Simulation summary

tetragonal Zr₂GaSb₃ (#115) by r²SCAN+rVV10 => V/N 22.3 Å3/atom
monoclinic La₂₄LuGa₇O₄₈ (#8) by r²SCANh => V/N 15.8 Å3/atom
tetragonal DyZrSb (#139) by r2SCAN => V/N 25.2 Å3/atom
monoclinic La₄RhTe₃ (#13) by r²SCAN+rVV10 => V/N 32.7 Å3/atom
rhombohedral Ba₆Ga₅N (#167) by r2SCAN => V/N 31.5 Å3/atom
rhombohedral ZnAlAsSe (#160) by HSE06 => V/N 23.0 Å3/atom
tetragonal dicobalt boride (Co₂B) (#140) by r²SCAN+rVV10 => V/N 8.5 Å3/atom; vs lab value: volume 8.85 Å³/atom (diffraction)
shandite-type Ni₃Sn₂S₂ (#166) by r²SCANh => V/N 16.1 Å3/atom; vs lab value: volume 16.25 Å³/atom (diffraction)